Computed values

compound	symmetry	system	experiment	method	remark	result
orthorhombic RbMnO$_4$ (001) surface	#62	7.6 Å thin film	-	HSE06 hybrid DFT	-	calculated direct band gap 3.709 eV
trigonal ordered In$_{0.5}$Ga$_{0.5}$S$_{0.5}$Se$_{0.5}$	#156	-	-	HSE06+D3	-	calculated direct band gap 1.522 eV; harmonic mean of the directional hole effective masses 0.429 m_e
triclinic LiC$_2$HO$_2$ (110) surface	#2	8.9 Å thin film	-	DFT-LDA	-	calculated direct band gap 2.869 eV
rhombohedral KScSe$_2$ (11$\bar{2}$0) surface	#160	17.7 Å thin film	-	HSE12s	-	calculated direct band gap 2.587 eV
Ag2SnSSe2	Cmc21	(010) surface, 10.9 Å film	-	r2SCAN meta-GGA	-	calculated direct band gap 0.928 eV
monoclinic Na$_2$TiO$_3$ (001) surface	#15	5.0 Å thin film	-	HSE12s	-	calculated direct band gap 4.968 eV
monoclinic LaAs$_2$	#14	-	-	N12-SX	-	calculated direct band gap 1.234 eV
Sc3InGaN5	Imm2	(010) surface, 9.0 Å film	-	DFT-LDA	-	calculated direct band gap 0.869 eV
tetragonal Li$_2$O (110) surface	#136	9.1 Å thin film	-	sX-LDA	-	calculated direct band gap 3.300 eV
rhombohedral ordered AlP$_{0.2}$As$_{0.2}$Sb$_{0.6}$	#160	-	-	DFT (PBEsol)	-	calculated direct band gap 0.334 eV
monoclinic TlCu$_3$S$_2$	#12	-	-	DFT (PBEsol)	-	calculated direct band gap 0.526 eV
trigonal NaLiZnTe$_2$ (11$\bar{2}$0) surface	#156	6.6 Å thin film	-	optB88-vdW	-	calculated direct band gap 1.731 eV
trigonal CaTlSbCl$_6$ (11$\bar{2}$0) surface	#149	3.5 Å thin film	-	HSE06 hybrid DFT	-	calculated direct band gap 3.311 eV
orthorhombic SnTeS$_4$	#31	isolated sheet, 1-layer-thick film	-	HISS	-	calculated direct band gap 1.809 eV; harmonic mean of the directional hole effective masses 0.477 m_e
rhombohedral LaAuO (11$\bar{2}$0) surface	#166	8.1 Å thin film	-	r2SCAN+D3(BJ)-ATM	-	calculated direct band gap 1.373 eV
rhombohedral MgS$_2$C$_2$O$_6$F$_6$	#148	isolated sheet, layer count 2	-	vdW-DF-cx	-	calculated direct band gap 6.922 eV
Cd5S4Te	I-4m2	(100) surface, 4.2 Å film	CdS0.8Te0.2 (alloy, wurtzite, P63mc): optical gap 2.0 eV (film, direct allowed transition, optical transmission)	r2SCAN meta-GGA	-	calculated direct band gap 1.835 eV
Sc4GeO8	C2/m	-	-	HSE06 hybrid DFT	-	calculated direct band gap 5.428 eV
trigonal GaAl$_2$As$_3$ (11$\bar{2}$0) surface	#156	8.0 Å thin film	-	HSE06@PBE	-	calculated direct band gap 2.136 eV
CdHg4S2Se3	Imm2	(100) surface, 8.5 Å film	-	HSE06 hybrid DFT	-	calculated direct band gap 1.441 eV
monoclinic Sn$_2$PtS$_5$Se	#8	isolated sheet, layer count 2	-	HSE06+D3(BJ)	-	calculated direct band gap 2.227 eV
Cd2ZnS2Te	Cm	(010) surface, 6.2 Å film	-	DFT (PBEsol)	-	calculated direct band gap 1.763 eV
trigonal RbTlZn$_2$Sb$_2$ (11$\bar{2}$0) surface	#164	4.5 Å thin film	-	HSE06 hybrid DFT	-	calculated direct band gap 1.533 eV
PdSeICl	P-1	sheet, 2 layers	-	HSE06 hybrid DFT	doubtful: the cells may differ in a second way, such as a distortion that only some of them made, so their differences needn't come from the stated change	calculated direct band gap 1.902 eV
monoclinic Rb$_5$H$_3$Cl$_2$ (100) surface	#12	6.2 Å thin film	-	optB88-vdW	-	calculated direct band gap 3.096 eV
orthorhombic BeZnTe$_2$	#33	-	-	r2SCAN meta-GGA	-	calculated direct band gap 2.361 eV
monoclinic Li$_2$PtO$_3$ (010) surface	#12	9.0 Å thin film	bulk Li2PtO3 (C2/m): band gap 2.3 eV (UV-visible reflectance)	HSE06 hybrid DFT	-	calculated direct band gap 0.743 eV
hexagonal Al$_2$O$_3$ (10$\bar{1}$0) surface	#194	10.5 Å thin film	bulk Al2O3 (hR10, R-3c): band gap 8.7 eV (ceramic, >99% purity)	EV93	-	calculated direct band gap 2.756 eV
KZnSb	P-6m2	(11-20) surface, 9.0 Å film	-	HSEsol	-	calculated direct band gap 1.378 eV
monoclinic BiNbO$_4$ (010) surface	#15	16.8 Å thin film	BiNbO4 (P-1): optical gap 3.36 eV (at an unstated temperature, by diffuse reflectance, on a polycrystal)	DFT-LDA	-	calculated direct band gap 2.618 eV
monoclinic InGaAlP$_3$ (010) surface	#9	11.9 Å thin film	-	HISS	-	calculated direct band gap 2.689 eV
monoclinic GaAl$_2$P$_2$Sb (010) surface	#8	8.0 Å thin film	-	r2SCAN+SOC	-	calculated direct band gap 1.601 eV